Calculated properties

SiC₂N₄ [#224] / GGA-PBEsol / unit cell dimension a 6.669 Å
Ga₂RuSc₄Mg [#166], neutral Sc vacancy (VSc) (14-fold site), periodic cell with 32 atoms / MS0 / density of electronic states g(E) within roughly 0.4 eV on either side of the Fermi level 0.462 states/eV per atom
Sn₄CdSe₅ [#87] / GGA-PBEsol / heat of formation -0.4 eV atom⁻¹
CuCoTi₂ [#99] / SevenNet-l3i5 (machine-learned potential) (remark: doubtful: it relaxed to a cell whose proportions differ from the given one's by over 8%; without LO-TO splitting) / highest-frequency Γ mode without LO–TO splitting 297 cm^-1
V₂TiHf₂S₁₀ [#164], Bi substitutional on vanadium (Bi_V), site fraction 1/6 / rVV10 / net spin magnetic moment per cell 3.987 μB
Ga₂Y₄O [#139], neutral O vacancy (VO), supercell size: 35 atoms, reference: pure elements / r²SCAN / formation enthalpy 6.5 eV
MgRhPdZn [F-43m], (110) surface, 8.6 Å film / HISS+SOC (remark: doubtful: it includes the strain energy of another functional's geometry) / surface energy σ 1.5 J/m^2
WGe₂ [#139], Mn substitutional on Ge (MnGe), site fraction 1/18 / HSE / density of electronic states g(E) within roughly 0.4 eV on either side of the Fermi level 0.199 states/eV per atom / spin polarization near the Fermi level 29.44 % / net spin magnetic moment per cell 3.517 μB / maximum atom-resolved spin moment 4.085 μB
ordered ScIn₂Te₂.₅S₁.₅ [#6] / r2SCAN+D3(BJ) (remark: doubtful: the cell and its end members may not have kept one structure) / excess enthalpy over a mechanical mixture of R3̄m ScIn₂Te₄ and R3̄m ScIn₂S₄ 20.20 meV per atom
Lu2MoO6 [I-42m], (101) surface, 11.6 Å film / WC / IP 6.4 eV
RuCu2O5 [C2/m], neutral O vacancy (1-fold site), 32-atom cell / HSE / density of electronic states g(E) within roughly 0.4 eV on either side of the Fermi level 0.273 states/eV per atom
Al₈Sc₃La [#8], Ti substitutional on Sc (TiSc) (next to 12 Al, 3 La and 1 Sc), site fraction 1/9 / PET-OMat-S (machine-learned potential) / substitutional energy 0.8 eV
Ca3SiO [Imma], P substituting for O, 1 in 6 / vdW-DF3-opt1 / calculated largest gap near EF 0.253 eV / calculated occupied-unoccupied gap 0.000 eV; vs experiment: undoped Ca3SiO (Imma): band gap = 0.87 eV (powder, diffuse reflectance)
(001) VB surface [#62], d_slab = 6.4 Å / r²SCAN / density of electronic states g(E) within roughly 0.2 eV on either side of the Fermi level 0.659 states/eV per atom
Fe₃Si [#123], neutral Fe vacancy (VFe) (next to 4 Fe and 4 Si), 32-atom simulation cell, Fe-rich chemical potentials / GGA-PBEsol / formation enthalpy 1.4 eV
RuNiBaGe₂ [#119], Mn substitutional on Ru (MnRu), site fraction 1/5 / HSE / density of electronic states g(E) within roughly 0.4 eV on either side of the Fermi level 0.277 states/eV per atom
(001) AlTa₂ surface [#141], d_slab = 19.4 Å / rev-vdW-DF2 / density of electronic states g(E) within roughly 0.2 eV on either side of the Fermi level 0.572 states/eV per atom
A15 AuZr₃, In substitutional on Au (InAu), site fraction 1/8 / GGA-PBEsol / density of electronic states g(E) within roughly 0.4 eV on either side of the Fermi level 0.989 states/eV per atom
ordered In₁.₅Al₀.₅O₃ [#187] / r²SCAN / unit cell dimension a 3.416 Å / lattice parameter c 12.08 Å
NbNaCs₂OF₅ [#107], neutral Cs vacancy (VCs), periodic cell with 30 atoms / r²SCAN / average nearest-neighbor outward relaxation at the defect site 0.042 Å / maximum host-atom displacement Δr_max 0.138 Å
CuRhMg₂Ba₄ [#187], neutral Mg vacancy (VMg) (next to 3 Rh), supercell size: 32 atoms, reference: pure elements / r²SCAN (remark: doubtful) / formation enthalpy 0.7 eV
Co₅Ta₄, film with its surfaces parallel to the (100) planes, approximately 12 Å thick, {110} in cubic notation / GGA-PBEsol / work function Φ 4.1 eV
ZnFe₄W [#216], Au substitutional on Fe (AuFe), site fraction 1/16 / MVS / density of electronic states g(E) within roughly 0.4 eV on either side of the Fermi level 0.622 states/eV per atom / spin polarization near the Fermi level -4.85 % / net spin magnetic moment per cell 33.04 μB / maximum atom-resolved spin moment 2.642 μB
(001) Cu₆Pt₂Mn surface [#12], d_slab = 11.1 Å / HSEsol (remark: not the ground state; doubtful: it includes the strain energy of another functional's geometry) / surface energy σ 1.7 J/m^2
RhNi3Se8 [P-3m1], neutral Se-on-Ni antisite, 36-atom cell / rVV10 / density of electronic states g(E) within roughly 0.4 eV on either side of the Fermi level 0.476 states/eV per atom
(010) VTi₂Si₂Ge surface [#65], d_slab = 8.6 Å / optB88-vdW / density of electronic states g(E) within roughly 0.2 eV on either side of the Fermi level 0.705 states/eV per atom
A15 Nb3Pt [Pm-3n], Ru substituting for Nb, 1 in 24 / TM (remark: doubtful: it includes the strain energy of another functional's geometry) / substitutional energy 0.1 eV
AlCr₅ [#65] / GGA-PBEsol (remark: doubtful; without LO-TO splitting) / highest-frequency Γ mode without LO–TO splitting 446 cm^-1
Zn₅Pd₆Hf [#65] / PET-OMat-S (machine-learned potential) / isotropic shear modulus μ (Hill approximation) 46.53 GPa / E_VRH 125.7 GPa / Hill-averaged Poisson ratio 0.350 / polycrystalline P-wave velocity 4.386 km/s / isotropic aggregate VS 2.105 km/s / Debye temperature from elastic wave velocities 285.3 K
AuPtTi₆ [#200], neutral Ti vacancy (VTi), periodic cell with 32 atoms / MS0 / density of electronic states g(E) within roughly 0.4 eV on either side of the Fermi level 1.117 states/eV per atom
(001) CoSeS surface [#198], d_slab = 5.6 Å / GGA-PBEsol / EA 4.7 eV
wurtzite InSb / HSE / calculated largest gap near EF 0.393 eV / calculated occupied-unoccupied gap 0.393 eV; vs experiment: InSb (sphalerite, F-43m): band gap = 0.17 eV (300 K, direct)